Simulation summary

r²SCAN+rVV10 gives RbY2CuS6 (space group C2/m) a formation enthalpy of -1.52 eV atom⁻¹.

r²SCAN gives cubic BaRuO3 a density of 7.35 g cm⁻³, an energy above the lowest-energy combination of other phases of 31 meV atom⁻¹, an E_coh of 5.39 eV atom⁻¹ and a DOS at the Fermi level of 0.25 per eV per atom.

r²SCAN gives Be6CN3 (space group R-3) a density of 2.19 g cm⁻³, an energy above the lowest-energy combination of other phases of 283 meV atom⁻¹ and an E_coh of 5.17 eV atom⁻¹.

r²SCAN predicts that SrIr2S4 (space group Fd-3m) has a density of 6.66 g cm⁻³ and an E_coh of 4.84 eV atom⁻¹.

r²SCAN+rVV10 predicts that RbCdF3 (space group P4/mbm) has a cell volume per atom of 16.9 Å3/atom.

GGA-PBE predicts that EuCrReB6 (space group Imm2) has a density of 8.57 g cm⁻³, an energy above the lowest-energy combination of other phases of 33 meV atom⁻¹, an E_coh of 6.16 eV atom⁻¹ and a DOS at the Fermi level of 0.43 per eV per atom.

GGA-PBE gives CsCN (space group R3m) a net spin moment of 0.00 μB per atom.

HSE gives CuZn4As3 (space group Cm) a theoretical direct band gap of 0.75 eV.

r²SCAN+rVV10 predicts that B3 AgCl has a formation enthalpy of -0.58 eV atom⁻¹. Experiment gives AgCl (Fm-3m) a formation enthalpy of -127 kJ/mol, or -0.6581 eV/atom (298.15 K).

r²SCAN predicts that URuGe (space group Pnma) has a cell volume per atom of 18.8 Å3/atom.

r²SCAN+rVV10 gives Rb2NiC2 (space group P-3m1) a shear modulus μ of 16 GPa and a Young's modulus E of 42 GPa.

r²SCAN+rVV10 gives Bi2VO5 (space group I4mm) a maximum local magnetic moment of 0.68 μ_B, a μ0M of 0.00 T and an energy by which FM order is favored over the best competing order of -30.9 meV per magnetic atom.

r²SCAN gives MnTiO4 (space group I41/a) a net spin moment of 0.00 μB per atom.

r²SCAN+rVV10 gives YTiS3 (space group Pnma) a density of 3.95 g cm⁻³, an E_coh of 5.71 eV atom⁻¹ and a DOS at the Fermi level of 0.151 per eV per atom.

r²SCAN gives BeMoN2 (space group R3m) a formation enthalpy of -0.91 eV atom⁻¹.

rev-vdW-DF2 predicts that Cs2LiGaP2 (space group Ibam) has a cell volume per atom of 26.9 Å3/atom.

an optimally tuned hybrid (PBE-based, with a spin-orbit correction) gives Li2BaSiS4 (space group I-42m) a theoretical difference between the minimum direct gap and the fundamental gap with the optimally tuned hybrid functional of 0.00 eV.

GGA-PBE gives Tl2RaF4 (space group I4/mmm) a net spin moment of 0.00 μB per atom.

HSE predicts that KAg2PS4 (space group I-42m) has a theoretical bandgap energy of 2.22 eV. In experiments on it, the band gap is 2.92 eV (powder, optical absorption edge).

r²SCAN+rVV10 predicts that RbZnP (space group P63/mmc) has a density of 3.92 g cm⁻³, an energy above the lowest-energy combination of other phases of -88 meV atom⁻¹ and an E_coh of 2.57 eV atom⁻¹.

r²SCAN predicts that YCo2B6 (space group Cmmm) has a density of 5.64 g cm⁻³, an energy above the lowest-energy combination of other phases of 56 meV atom⁻¹, an E_coh of 6.07 eV atom⁻¹ and a DOS at the Fermi level of 0.38 per eV per atom.

HSE predicts that LiReO4 (space group F-43m) has a theoretical bandgap energy of 5.96 eV.

r²SCAN predicts that Cu2PO4 (space group I-42m) has a formation enthalpy of -1.52 eV atom⁻¹.

r²SCAN+rVV10 predicts that CsNbMo2S6 (space group P-62m) has a cell volume per atom of 24.2 Å3/atom.